InGa₃BAs₅ in Cm, No. 8 was studied in DFT (r2SCAN), where its V/N equals 21.7 Å^3/atom.
Cs₂AuAs in Cmcm, No. 63 (-0.75% equibiaxial strain in (001)) was studied in PET-MAD-S 1.6 (machine-learned potential), where its V/N equals 36.9 Å^3/atom.
Within optB86b-vdW, RbGaC2O6 in R-3 is found to have a V/N of 12.7 Å^3/atom.
Experiment gives unstrained Ta2O5 (Pmmm) a volume of 12.73 Å³/atom (diffraction). Ta₂O₅ in Cmmm, No. 65 (+0.8% equibiaxial strain in (010)) was studied in DFT-PBEsol, where its V/N equals 13.9 Å^3/atom.
Within DFT (r2SCAN), Ga₂MoWO₈F₂ in P-4m2, No. 115 (+1.6% [100] uniaxial strain) is found to have a V/N of 13.2 Å^3/atom.
GeSi3 in I-42d (-3% uniaxial strain along [100]) was studied in GFN1-xTB (tight binding), where its V/N equals 22.3 Å^3/atom.
Within DFT-PBEsol, BaSrAl₄S₄Se₄ in C222, No. 21 (6 GPa) is found to have a V/N of 22.4 Å^3/atom.
Experimentally, SrO2 (I4/mmm) at ambient pressure has a volume of 13.76 Å³/atom (diffraction). SrO₂ in Immm, No. 71 (2.5 GPa) was studied in DFT-PBEsol, where its V/N equals 14.6 Å^3/atom.
Within PBEsol0+SOC, Sr₂SnS₃Se in Ama2, No. 40 is found to have a V/N of 27.2 Å^3/atom.
In the lab, Sr2CaMoO6 (P21/c) shows a volume of 13.79 Å³/atom (diffraction). Within hybrid DFT (HSE06), Sr2CaMoO6 in C2/m is found to have a V/N of 13.8 Å^3/atom.
La7In in Fm-3m (+3% uniaxial strain along [110]) was studied in MS0, where its V/N equals 33.7 Å^3/atom.
Within TM, In₂Se in P-3m1, No. 164 (-1% equibiaxial strain in (11-20)) is found to have a V/N of 25.4 Å^3/atom.
Within PET-OMAD-S (machine-learned potential), Si3Ge7 in R3m is found to have a V/N of 21.8 Å^3/atom.
Experiment gives InVO4 (Cmcm) a volume of 13.53 Å³/atom (diffraction). InVO4 in I41/a was studied in AM05+U, where its V/N equals 11.1 Å^3/atom.
Sc₂MoAl₅ in I4mm, No. 107 was studied in DFT (r2SCAN), where its V/N equals 17.0 Å^3/atom.
YBrCl2 in P1 was studied in HSE06+D3(BJ), where its V/N equals 30.7 Å^3/atom.
Au₂Sb in Fm-3m, No. 225 was studied in MACE-MPA-0 (machine-learned potential), where its V/N equals 23.5 Å^3/atom.
Within DFT-PBEsol, TiCu2Ga in P4/mmm is found to have a V/N of 13.4 Å^3/atom.
Within DFT (r2SCAN), MgInAlTe4 in I-4 (+1% uniaxial strain along [100]) is found to have a V/N of 34.4 Å^3/atom.
Within DFT (r2SCAN), Mg₃GaN₃ in P4/mmm, No. 123 is found to have a V/N of 11.9 Å^3/atom.
Experimentally, unstrained CuAlCOCl4 (P-1) has a volume of 24.41 Å³/atom (298 K, diffraction). Within DFT (LDA), CuAlCOCl4 in P-1 (+1% uniaxial strain along [100]) is found to have a V/N of 21.2 Å^3/atom.
Within r2SCAN+D3(BJ), ZrBr₄ in P2/c, No. 13 is found to have a V/N of 32.6 Å^3/atom.
Within rVV10, Cu₂MoBr₆ in R-3, No. 148 (+1.2% equibiaxial strain in (0001)) is found to have a V/N of 26.6 Å^3/atom.
Pt₂AgGa in P4/mmm, No. 123 was studied in DFT-PBEsol, where its V/N equals 15.1 Å^3/atom.